MgZnS2 (P-4m2), -0.75% biaxial strain in the (001) plane | DD-r²SCANH | computed smallest valence-to-conduction band gap at the same k-point 4.587 eV
ordered Zr0.5Ti0.5O2 (I-4m2) | DFT-HSE06 | computed smallest valence-to-conduction band gap at the same k-point 4.095 eV; vs experimental value: Zr0.5Ti0.5O2 (alloy, Pbcn): band gap 3.65 eV (diffuse reflectance at room temperature)
C9H5N (P-1), external pressure of 1.5 GPa | AK13 | computed smallest valence-to-conduction band gap at the same k-point 3.091 eV
Ca2BiInS5 (Cmc21), at 6 GPa | DFT-HSE06 | computed smallest valence-to-conduction band gap at the same k-point 2.739 eV
C6H6B2F2O4 (P-1) | ωB97X | computed smallest valence-to-conduction band gap at the same k-point 9.095 eV
C6H8As2 (P21/c) | HISS+SOC | computed smallest valence-to-conduction band gap at the same k-point 2.019 eV | hole effective mass (harmonic mean over directions) 0.487 m_0
36H-silicon carbide, uniaxially strained by +4.5% along [0001], zero transverse strain | GFN1-xTB (tight binding) | computed smallest valence-to-conduction band gap at the same k-point 2.907 eV; vs experimental value: unstrained SiC (3C, F-43m): smallest direct gap 6.0 eV (298 K)
Cd1 Pb2 Sn1 Te4 (R3m), -1% [0001] uniaxial strain | DFT-HSE06 (remark: doubtful: the cell may not be fully relaxed) | computed smallest valence-to-conduction band gap at the same k-point 0.930 eV | strain energy 0.597 meV/atom
Al2 As1 N1 (Pmma) | r²SCAN+D3(BJ) | computed smallest valence-to-conduction band gap at the same k-point 0.408 eV
Ga1 O2 Sb1 Se1 (P4mm), +0.75% (001) biaxial strain | DFT-HSE06 | computed smallest valence-to-conduction band gap at the same k-point 2.521 eV | median optical excitation energy 5.568 eV | strain energy 1.321 meV/atom | average of the two in-plane principal stresses (tension taken as positive) 1.829 GPa
B1 Te1 (Fmm2), sheared by +1.12% between the [010] and [100] axes | M08-HX | computed smallest valence-to-conduction band gap at the same k-point 5.340 eV
F1 I1 Pb1, ultrathin sheet | DFT-HSE06 | computed smallest valence-to-conduction band gap at the same k-point 3.633 eV | average in-plane Young's modulus of the sheet 45.98 N/m
Cd3 Pb2 S1 Se3 Te1 (Cm) | DFT-HSE06 | computed smallest valence-to-conduction band gap at the same k-point 2.121 eV
pyrite platinum pernitride, +0.8% (001) biaxial strain | DFT-HSE06 | computed smallest valence-to-conduction band gap at the same k-point 2.701 eV | strain energy 3.310 meV/atom | average of the two in-plane principal stresses (tension taken as positive) 7.128 GPa
Se1 Te2 (R3m), +1.2% (0001) biaxial strain | HSE06+D3 | computed smallest valence-to-conduction band gap at the same k-point 1.043 eV
C10H10Cl4N2Pt (C2/m) | evGW0@r²SCAN | computed smallest valence-to-conduction band gap at the same k-point 3.198 eV